Computed values

* SrHOI in P63mc, at 3 GPa: PET-OMat-S (machine-learned potential) atomic volume 21 Å³/atom
* ScNbRuFe in F-43m: MACE-MPA-0 (machine-learned potential) atomic volume 16 Å³/atom
* Ta₂W₂Re in I4mm: optB88-vdW (remark: doubtful: it includes the strain energy of another functional's geometry) heat of formation -0.2 eV atom⁻¹
* Ba₂GeSe₄ in Ama2, -0.8% biaxial strain parallel to (001): DFT-PBEsol calculated band gap 1.6 eV
* LiClF in I4/mmm: DFT-HSE06 calculated lowest direct bandgap 3.151 eV
* CaBeZnTe₃ in P3m1: DFT-HSE06 calculated lowest direct bandgap 2.373 eV, reciprocal of the direction-averaged inverse hole effective mass 0.475 m_e
* LaYO₃ in P3m1, -2.25% biaxial strain parallel to (0001): DFT-r2SCAN lattice parameter along the a axis 3.715 Å, lattice parameter c 6.146 Å, crystal density 6.234 g cm⁻³, average nearest-neighbour interatomic distance 2.315 Å, shortest O–X distance (X in the first shell) 2.200 Å, longest O–X distance (X = first-shell neighbor) 3.152 Å
* InGa₃Al₂Sb₆ in Cm: DFT-HSE06 heat of formation -0.2 eV atom⁻¹
* SrCa₂As₂ in P-3m1: DFT-PBEsol B0 39 GPa
* CdInAsS in R3m, under uniaxial strain of +1.5% in the [0001] direction: DFT-r2SCAN calculated band gap 0.4 eV
* Al₃TiRh₄ in P4/mmm: DFT-HSE06 DOS within ~0.2 eV of EF 0.344 states/eV per atom
* BeGeN₂ in I-42d: DFT-PBEsol heat of formation -0.8 eV atom⁻¹
* ZrPt8 in I4/mmm, on the lattice of WPt8: DFT-r2SCAN average nearest-neighbour interatomic distance 2.771 Å, average nearest-neighbor distance at the 12-coordinate Zr site 2.774 Å
* HfNb₃C₄ in Pm-3m: DFT (LDA) Hill-averaged Poisson ratio 0.210, polycrystalline P-wave velocity 8.098 km s⁻¹, transverse wave speed cT in a polycrystalline solid 4.905 km s⁻¹, θD from elastic constants 723.9 K
* RuAsTe in P21/c: BEEF-vdW lowest zone-center optical phonon frequency (negative if imaginary) 92.66 cm⁻¹
* Fe₃CoS₄ in I-42m: rVV10 B0 54 GPa
* GdSiO in C2/m, under uniaxial strain of -2% in the [11-20] direction: r2SCANh atomic volume 18 Å³/atom
* PtCd in P4/nmm: DFT-PBEsol phonon resistivity ρph perpendicular to c at T = 300 K 7.047 μΩ-cm, phonon-limited electrical resistivity ρc at 300 K 11.14 μΩ-cm, λep 0.257, electron mean free path (EMFP) at 300 K 12.99 nm
* ordered In₀.₂₅Ga₀.₇₅P₀.₂₅Sb₀.₅As₀.₂₅ in Pmm2, under uniaxial strain of -1% in the [001] direction: SevenNet-l3i5 (machine-learned potential) strain-induced change in total energy 0.425 meV per atom, tension-positive uniaxial stress -0.495 GPa
* ordered AgTlS₁.₅Se₀.₅ in C2: PET-MAD-S 1.6 (machine-learned potential) lowest zone-center optical phonon frequency (negative if imaginary) 21.95 cm⁻¹
* WMoRu₃Ag₃ in Amm2: PET-OMAD-S (machine-learned potential) atomic volume 15 Å³/atom
* MgCuO2 in Cmme, +1.5% uniaxial strain along [010]: DFT-HSE06 (remark: without LO-TO splitting) maximum zone-center phonon frequency (no LO-TO splitting) 535 cm⁻¹
* YZrCu₂Al₂ in P-6m2: DFT-PBEsol atomic volume 18 Å³/atom
* ScGaAl2N4 in R3m, +2.25% biaxial strain in the (0001) plane: SOGGA strain-induced change in total energy 13.41 meV per atom, average in-plane stress (tensile positive) 8.118 GPa
* Y₂Mn₂FeCoGe₄ in C222: DFT-r2SCAN lowest zone-center optical phonon frequency (negative if imaginary) 73.97 cm⁻¹
* Ti₂Rh in I4/mmm, +1% biaxial strain parallel to (100): PET-MAD-S 1.6 (machine-learned potential) atomic volume 15 Å³/atom
* Ta₃W₃Li₄ in Amm2: DFT-r2SCAN average distance between W and its 8 nearest neighbours 2.786 Å
* ZrTa3Al2C2 in P3m1: PET-OMAD-S (machine-learned potential) heat of formation -0.6 eV atom⁻¹
* In₂ZrN₂ in R-3m: vdW-DF3-opt2 calculated lowest direct bandgap 0.344 eV
* Rb₃ClBr₂ in P-3m1, using the Cs₃ClBr₂ cell parameters: PBEsol+SOC (remark: without LO-TO splitting) maximum zone-center phonon frequency (no LO-TO splitting) 110 cm⁻¹
* GaAl₂N₃ in Immm, 2 GPa: DFT-r2SCAN calculated band gap 3.5 eV; vs observed: GaAl2N3 (alloy, P63mc): band gap = 4.87 eV (film, optical transmittance and reflectance)
* Rh2In3 in P-3m1: DFT-PBEsol lowest zone-center optical phonon frequency (negative if imaginary) 105.0 cm⁻¹